Calculated properties

trigonal Al2 In1 P2 Sb1 (P3m1) by HSE06 hybrid DFT → calculated smallest valence-to-conduction band gap at the same k-point 1.281 eV
hexagonal Al3 Cu3 Ir2 (P-6m2) by SevenNet-l3i5 (machine-learned potential) → volume 15 Å³/atom
15R-SiC (R3m), -1.5% biaxial strain in the (0001) plane by GFN1-xTB (tight binding) → hole effective mass (harmonic mean over directions) 1.014 m_0, strain energy 8.062 meV atom⁻¹, half-trace of the in-plane stress tensor (compression negative) -7.774 GPa [experiment: unstrained SiC (4H, P63mc): hole mass = 1 m_e (300 K)]
Ba2FeNbO6 (P4/mmm), spins ferromagnetic by DFT (PBE) → volume 14 Å³/atom
tetragonal potassium tetrafluoropalladate(II) (K2PdF4) (I4/mmm), biaxially strained by -1% in the (001) plane by PET-OMat-S (machine-learned potential) → strain energy 0.938 meV atom⁻¹, half-trace of the in-plane stress tensor (compression negative) -0.859 GPa
Ta3Ni3GeSi2 (P-62m), at 12 GPa by DFT (PBEsol) → volume 13 Å³/atom
LaNdCuO4 (I4mm), -1.6% uniaxial strain along [110] by MACE-MPA-0 (machine-learned potential) → volume 14 Å³/atom
monoclinic Co1 Pd2 Pt1 (Cm) by MACE-MPA-0 (machine-learned potential) → wavenumber of the lowest-lying optical phonon at the Brillouin zone centre (negative if imaginary) 91.67 cm⁻¹
tetragonal Al2 As1 Sb1 (P-4m2) by HSE06@PBE → calculated smallest valence-to-conduction band gap at the same k-point 1.309 eV
orthorhombic C1 O6 Sn2 (C222) by HSE06@PBE → calculated E_g 3.4 eV
altaite (lead telluride) by DFT (PBE) → volume 35 Å³/atom [experiment: volume = 33.60 Å³/atom (diffraction)]
tetragonal Ir1 O4 Ru1 (P-421m) by r²SCAN+rVV10 → calculated E_g 0.0 eV
trigonal S1 Se2 Te1 Zn4 (P3m1) by DFT (PBEsol) → elastic stiffness constant C13 36.21 GPa, elastic stiffness constant C33 122.1 GPa, elastic stiffness constant C44 22.61 GPa, Voigt-Reuss-Hill Poisson ratio ν_VRH 0.307, polycrystalline longitudinal elastic wave velocity v_l 4.342 km s⁻¹, polycrystalline transverse sound velocity 2.292 km s⁻¹
omega-phase titanium by r2SCAN meta-GGA → density of states within about 0.2 eV of the Fermi energy 0.808 states/eV per atom, average band velocity magnitude at E_F 2.160 10⁵ m/s, G_H 70.59 GPa, isotropic Young's modulus in the Voigt–Reuss–Hill (VRH) scheme 176.7 GPa, energy with respect to the hexagonal close-packed structure -16.66 meV atom⁻¹, Voigt-Reuss-Hill Poisson ratio ν_VRH 0.252 [experiment: shear modulus = 60 GPa (polycrystal, resonant ultrasound), Young's modulus = 152 GPa (polycrystal, resonant ultrasound); Ti (hcp, P63/mmc): Poisson's ratio = 0.34]
α-beryllium sulfate by DFT-LDA → calculated smallest valence-to-conduction band gap at the same k-point 7.064 eV
monoclinic S1 Se1 Ta1 (C2) by DFT-LDA → density of states within about 0.4 eV of the Fermi energy 0.455 states/eV per atom
Ru4Co3 (R-3m) by DFT (PBE) → net spin moment 0.4 μB/atom
Mo1 S1 Se3 Te2 W2, 2D sheet by HSE06@PBE (remark: doubtful) → electron affinity 3.2 eV
demicheleite-(Br) (BiSBr) (Pnma), -3% biaxial strain in the (100) plane by PBE+D3(BJ) → effective mass of electrons 0.30 m_0
orthorhombic N2 Nb1 Ta1 (Pmma) by DFT (PBEsol) → volume 10 Å³/atom
α-tantalum hemicarbide (P-3m1), at p = 10 GPa by PET-MAD-S 1.6 (machine-learned potential) → volume 13 Å³/atom [experiment: Ta2C (P-3m1) at ambient pressure: volume = 13.77 Å³/atom (293 K, diffraction)]
Y2CuO4 (I4/mmm) by DFT (PBEsol) → volume 12 Å³/atom
trigonal Ga1 N3 Sc2 (P3m1) by AM05 → hole effective mass (harmonic mean over directions) 3.416 m_0
monoclinic Pb6 S3 Se1 Te2 (C2/m), +0.8% uniaxial deformation along [100] by DFT (PBE) → volume 30 Å³/atom